Computed values

Calculations on Mg<sub>2</sub>Zn<sub>3</sub>SeS<sub>4</sub> (I-4m2) with derived from HSE06 and from r2SCAN's bands fitted to HSE06's (with spin-orbit coupling) yield a calculated E<sub>g</sub> (with SOC) of 3.40 eV.

With derived from HSE06 and from r2SCAN's bands fitted to HSE06's (with spin-orbit coupling), we obtain for CsLuCdTe<sub>3</sub> (Cmcm) (temperature: 300, bands: hse06, carriers: electrons, doping: 19) a calculated E<sub>g</sub> (with SOC) of 1.92 eV.

With derived from HSE06 and from r2SCAN's bands fitted to HSE06's (with spin-orbit coupling), we obtain for SrHgO2 (R-3m) (temperature: 300, bands: hse06, carriers: holes, doping: 19) a calculated E<sub>g</sub> (with SOC) of 3.98 eV.

With derived from HSE06 and from r2SCAN's bands fitted to HSE06's (with spin-orbit coupling), we obtain for CuBe<sub>2</sub>BS<sub>4</sub> (I-42m) (temperature: 300, bands: hse06, carriers: holes, doping: 19) a calculated E<sub>g</sub> (with SOC) of 3.35 eV.

With r2SCAN's bands with HSE06's correction to the gap (with spin-orbit coupling), we obtain for LiCu2VO4 (I-4) (temperature: 900, carriers: electrons, doping: 19) a calculated E<sub>g</sub> (with SOC) of 2.22 eV.

Calculations on RbNaPb<sub>2</sub>O<sub>3</sub> (R32) (temperature: 300, carriers: holes, doping: 19) with derived from HSE06 and from r2SCAN's bands with HSE06's correction to the gap (with spin-orbit coupling) yield a calculated E<sub>g</sub> (with SOC) of 2.56 eV.

With r2SCAN's bands with HSE06's correction to the gap (with spin-orbit coupling), we obtain for ScHI<sub>2</sub> (R3m) (temperature: 300, carriers: holes, doping: 19) a calculated E<sub>g</sub> (with SOC) of 2.69 eV.

Calculations on W<sub>3</sub>P<sub>2</sub>Se<sub>6</sub>F<sub>6</sub> (P321) (gap: HSE06, wavelength: 589, thickness: 500) with HSE06 (with r2SCAN's spin-orbit coupling added) yield a calculated E<sub>g</sub> (with SOC) of 1.79 eV and a calculated direct–fundamental bandgap difference ΔE<sub>g</sub> with spin-orbit coupling (SOC) of 0.00 eV.

Calculations on NaLuSe<sub>2</sub> (R-3m) with derived from HSE06 and from r2SCAN's bands fitted to HSE06's (with spin-orbit coupling) yield a calculated E<sub>g</sub> (with SOC) of 2.54 eV.

Calculations on AgI (Fm-3m) (temperature: 300, carriers: holes, doping: 19) with r2SCAN's bands with HSE06's correction to the gap (with spin-orbit coupling) yield a calculated E<sub>g</sub> (with SOC) of 1.50 eV. In the lab, AgI (P63mc) shows a band gap of 2.8 eV.

With HSE, we obtain for Y<sub>3</sub>InSb<sub>4</sub>O<sub>16</sub> (P2) a calculated E<sub>g</sub> (with SOC) of 4.05 eV, a density ρ of 6.19 g cm⁻³ and a decomposition energy (negative if stable) of 26 meV/atom.

With derived from HSE06 and from r2SCAN's bands fitted to HSE06's (with spin-orbit coupling), we obtain for Ba<sub>2</sub>Mg<sub>2</sub>GeN<sub>4</sub> (Ibam) (temperature: 300, bands: hse06, carriers: electrons, doping: 19) a calculated E<sub>g</sub> (with SOC) of 2.90 eV.

Calculations on Pb3Sn(CO3)4 (R3m) with HSE yield a calculated E<sub>g</sub> (with SOC) of 3.78 eV.

With derived from HSE06 and from r2SCAN's bands fitted to HSE06's (with spin-orbit coupling), we obtain for Pb<sub>2</sub>InTaO<sub>6</sub> (lead indium tantalate) (R3) (temperature: 300, bands: hse06, carriers: holes, doping: 19) a calculated E<sub>g</sub> (with SOC) of 3.79 eV.

With derived from HSE06 and from r2SCAN's bands fitted to HSE06's (with spin-orbit coupling), we obtain for YHS (P-6m2) (temperature: 300, bands: hse06, carriers: holes, doping: 19) a calculated E<sub>g</sub> (with SOC) of 2.47 eV.

With r2SCAN's bands with HSE06's correction to the gap (with spin-orbit coupling), we obtain for I-gold monobromide (I4<sub>1</sub>/amd) (temperature: 300, carriers: electrons, doping: 19) a calculated E<sub>g</sub> (with SOC) of 2.29 eV.

Calculations on KLiS (P4/nmm) with derived from HSE06 and from r2SCAN's bands fitted to HSE06's (with spin-orbit coupling) yield a calculated E<sub>g</sub> (with SOC) of 4.12 eV.

With derived from HSE06 and from r2SCAN's bands fitted to HSE06's (with spin-orbit coupling), we obtain for β-silicon nitride (temperature: 300, bands: hse06, carriers: electrons, doping: 19) a calculated E<sub>g</sub> (with SOC) of 5.79 eV. In experiments on Si3N4 (amorphous), the band gap is 5.0 eV (stoichiometric).

Calculations on HoCuS<sub>2</sub> (P3m1) (temperature: 300, carriers: holes, doping: 19) with r2SCAN's bands with HSE06's correction to the gap (with spin-orbit coupling) (remark: 4f levels left out) yield a calculated E<sub>g</sub> (with SOC) of 2.23 eV.